{"compound": "MoHfCN", "space_group": "R3m", "method": "SevenNet-l3i5 (machine-learned potential)", "isotropic shear modulus μ (Hill approximation) [GPa]": 87.24, "polycrystalline Young's modulus (Hill) [GPa]": 240.6, "C11 [GPa]": 444.7, "C12 [GPa]": 290.6, "C13 [GPa]": 264.4, "C33 [GPa]": 453.3}
{"compound": "Na2TiWO6", "space_group": "P4/mmm", "method": "PET-MAD-S 1.6 (machine-learned potential)", "isotropic shear modulus μ (Hill approximation) [GPa]": 101.6, "polycrystalline Young's modulus (Hill) [GPa]": 255.3, "C11 [GPa]": 403.5, "C12 [GPa]": 76.23, "C13 [GPa]": 68.62, "C33 [GPa]": 342.4}
{"compound": "monoclinic LaGdCu₂O₄", "space_group": "C2/m, #12", "method": "SevenNet-0 (machine-learned potential)", "isotropic shear modulus μ (Hill approximation) [GPa]": 26.08, "polycrystalline Young's modulus (Hill) [GPa]": 72.24, "ν_VRH": 0.385, "longitudinal wave velocity of the polycrystalline aggregate [km/s]": 4.886, "vt (polycrystal) [km/s]": 2.112, "θD from the mean sound velocity [K]": 274.7}
{"compound": "Cd4HgS5", "space_group": "P3m1", "method": "PET-OMAD-S (machine-learned potential)", "isotropic shear modulus μ (Hill approximation) [GPa]": 15.87, "polycrystalline Young's modulus (Hill) [GPa]": 43.75, "C11 [GPa]": 82.03, "C12 [GPa]": 52.53, "C13 [GPa]": 44.07, "C33 [GPa]": 93.82}
{"compound": "tetragonal InGaS₂", "space_group": "P4/mmm, #123", "method": "PET-MAD-S 1.6 (machine-learned potential)", "isotropic shear modulus μ (Hill approximation) [GPa]": 28.94, "polycrystalline Young's modulus (Hill) [GPa]": 75.13, "C11 [GPa]": 100.8, "C12 [GPa]": 48.92, "C13 [GPa]": 36.73, "C33 [GPa]": 111.9}
{"compound": "beta-indium monoselenide", "system": "at 2 GPa", "method": "PBE+D3(BJ)", "isotropic shear modulus μ (Hill approximation) [GPa]": 18.15, "polycrystalline Young's modulus (Hill) [GPa]": 47.31, "C11 [GPa]": 71.73, "C12 [GPa]": 29.16, "C13 [GPa]": 22.79}
{"compound": "cubic tungsten (W)", "space_group": "Im3̄m, #229", "experimental value": "shear modulus = 157 GPa (polycrystal, 298 K, typical value, isotropic), Young's modulus = 410 GPa (wire), C11 = 502 GPa (single crystal, 298 K), C12 = 198 GPa (bcc), C44 = 151.4 GPa (single crystal)", "method": "GFN1-xTB (tight binding)", "isotropic shear modulus μ (Hill approximation) [GPa]": 139.9, "polycrystalline Young's modulus (Hill) [GPa]": 360.5, "C11 [GPa]": 423.9, "C12 [GPa]": 213.6, "C44 [GPa]": 169.4}
{"compound": "orthorhombic ScInAl₂N₄", "space_group": "Aem2, #39", "method": "PET-OMat-S (machine-learned potential)", "isotropic shear modulus μ (Hill approximation) [GPa]": 74.13, "polycrystalline Young's modulus (Hill) [GPa]": 191.6, "highest zone-center phonon frequency of the computed cell [cm-1]": 687.0, "relative energy E_rel (reference: I4̄ ordering) [meV per atom]": 2.241, "ν_VRH": 0.292, "longitudinal wave velocity of the polycrystalline aggregate [km/s]": 7.597}
{"compound": "gamma-titanium aluminide", "space_group": "P4/mmm, #123", "experimental value": "TiAl (L1_0 (gamma), P4/mmm): Young's modulus = 174.1 GPa (polycrystal, 298 K, single-phase, composition off-stoichiometric, electropolished, tensile test); TiAl (γ, P4/mmm): shear modulus = 75.7 GPa (298 K)", "method": "PET-OMAD-S (machine-learned potential)", "isotropic shear modulus μ (Hill approximation) [GPa]": 62.65, "polycrystalline Young's modulus (Hill) [GPa]": 157.2, "C11 [GPa]": 171.4, "C12 [GPa]": 59.02, "C13 [GPa]": 83.63, "C33 [GPa]": 168.0}
{"compound": "rhombohedral MgZnSn₂O₆", "space_group": "R3, #146", "method": "rigid-ion Morse (force field)", "isotropic shear modulus μ (Hill approximation) [GPa]": 64.34, "polycrystalline Young's modulus (Hill) [GPa]": 168.8, "C11 [GPa]": 288.3, "C12 [GPa]": 115.1, "C13 [GPa]": 81.46, "C33 [GPa]": 228.0}
{"compound": "cubic cadmium sulphide (CdS)", "space_group": "F4̄3m, #216", "system": "on the lattice of CdSe", "experimental value": "unstrained CdS (P63mc): Young's modulus = 45 GPa; unstrained CdS (hexagonal, P63mc): shear modulus = 15 GPa (polycrystal, 293 K)", "method": "DFT (r2SCAN)", "isotropic shear modulus μ (Hill approximation) [GPa]": 19.33, "polycrystalline Young's modulus (Hill) [GPa]": 48.51, "C11 [GPa]": 49.23, "C12 [GPa]": 24.77, "C44 [GPa]": 26.29}
{"compound": "rhombohedral ScInO₃", "space_group": "R3c, #161", "method": "r2SCAN+D3(BJ)-ATM", "isotropic shear modulus μ (Hill approximation) [GPa]": 76.67, "polycrystalline Young's modulus (Hill) [GPa]": 202.1, "C11 [GPa]": 312.6, "C12 [GPa]": 160.6, "C13 [GPa]": 124.0}
{"compound": "antifluorite Mg2Sn", "space_group": "Fm-3m", "system": "on the lattice of Mg2Pb", "experimental value": "unstrained Mg2Sn (Fm-3m): shear modulus = 34.2 GPa (single crystal, isotropic average of measured single-crystal elastic constants), C11 = 82.4 GPa (300 K), C12 = 20.8 GPa, C44 = 36.6 GPa (300 K)", "method": "vdW-DF-cx", "isotropic shear modulus μ (Hill approximation) [GPa]": 28.34, "polycrystalline Young's modulus (Hill) [GPa]": 68.57, "C11 [GPa]": 71.76, "C12 [GPa]": 23.21, "C44 [GPa]": 31.42, "ν_VRH": 0.210}
{"compound": "orthorhombic In₂AlSb₃", "space_group": "Imm2, #44", "method": "DFT (PBEsol)", "isotropic shear modulus μ (Hill approximation) [GPa]": 23.34, "polycrystalline Young's modulus (Hill) [GPa]": 59.92, "ν_VRH": 0.283, "empirically predicted hardness HV [GPa]": 3.525, "longitudinal wave velocity of the polycrystalline aggregate [km/s]": 3.826}
{"compound": "Hg2SSe", "space_group": "P3m1", "method": "Stillinger-Weber (force field)", "isotropic shear modulus μ (Hill approximation) [GPa]": 21.28, "polycrystalline Young's modulus (Hill) [GPa]": 57.05, "C11 [GPa]": 89.75, "C12 [GPa]": 46.87, "C13 [GPa]": 42.14, "C33 [GPa]": 93.54}
{"compound": "orthorhombic Sc₂GaN₃", "space_group": "Immm, #71", "system": "on the lattice of Sc2InN3", "method": "PET-MAD-S 1.6 (machine-learned potential)", "isotropic shear modulus μ (Hill approximation) [GPa]": 77.05, "polycrystalline Young's modulus (Hill) [GPa]": 195.9}
{"compound": "cubic ScAl₂", "space_group": "Fd3̄m, #227", "system": "on the lattice of YAl2", "method": "PET-OMat-S (machine-learned potential)", "isotropic shear modulus μ (Hill approximation) [GPa]": 49.07, "polycrystalline Young's modulus (Hill) [GPa]": 114.8, "C11 [GPa]": 128.2, "C12 [GPa]": 22.64, "C44 [GPa]": 46.75}
{"compound": "monoclinic SnSi₁₁", "space_group": "Cm, #8", "method": "MACE-MPA-0 (machine-learned potential)", "isotropic shear modulus μ (Hill approximation) [GPa]": 48.16, "polycrystalline Young's modulus (Hill) [GPa]": 121.6}
{"compound": "orthorhombic NbWO₄", "space_group": "Cmmm, #65", "method": "PET-MAD-S 1.6 (machine-learned potential)", "isotropic shear modulus μ (Hill approximation) [GPa]": 106.3, "polycrystalline Young's modulus (Hill) [GPa]": 279.8}
{"compound": "SiGe", "space_group": "Pmma", "method": "GFN1-xTB (tight binding)", "isotropic shear modulus μ (Hill approximation) [GPa]": 38.83, "polycrystalline Young's modulus (Hill) [GPa]": 99.76}
{"compound": "monoclinic YInB₂N₄", "space_group": "Cm, #8", "method": "PET-OMat-S (machine-learned potential)", "isotropic shear modulus μ (Hill approximation) [GPa]": 35.88, "polycrystalline Young's modulus (Hill) [GPa]": 97.26, "ν_VRH": 0.355, "longitudinal wave velocity of the polycrystalline aggregate [km/s]": 5.928, "vt (polycrystal) [km/s]": 2.807, "θD from the mean sound velocity [K]": 401.7}
{"compound": "rhombohedral Ga₅B₂N₇", "space_group": "R3m, #160", "method": "PET-OMat-S (machine-learned potential)", "isotropic shear modulus μ (Hill approximation) [GPa]": 38.80, "polycrystalline Young's modulus (Hill) [GPa]": 109.2, "C11 [GPa]": 234.5, "C12 [GPa]": 231.6, "C13 [GPa]": 91.47, "C33 [GPa]": 492.5}
{"compound": "orthorhombic CsGe₃P₃", "space_group": "Pmc2₁, #26", "method": "SevenNet-l3i5 (machine-learned potential)", "remark": "doubtful: it relaxed to a cell whose proportions differ from the given one's by over 8%", "isotropic shear modulus μ (Hill approximation) [GPa]": 6.79, "polycrystalline Young's modulus (Hill) [GPa]": 18.17, "ν_VRH": 0.339, "longitudinal wave velocity of the polycrystalline aggregate [km/s]": 2.664, "vt (polycrystal) [km/s]": 1.315, "θD from the mean sound velocity [K]": 146.8}
{"compound": "cubic Ca₃AsBr₃", "space_group": "Pm3̄m, #221", "method": "DFT (r2SCAN)", "isotropic shear modulus μ (Hill approximation) [GPa]": 25.42, "polycrystalline Young's modulus (Hill) [GPa]": 62.40, "C11 [GPa]": 89.51, "C12 [GPa]": 12.45, "C44 [GPa]": 19.13}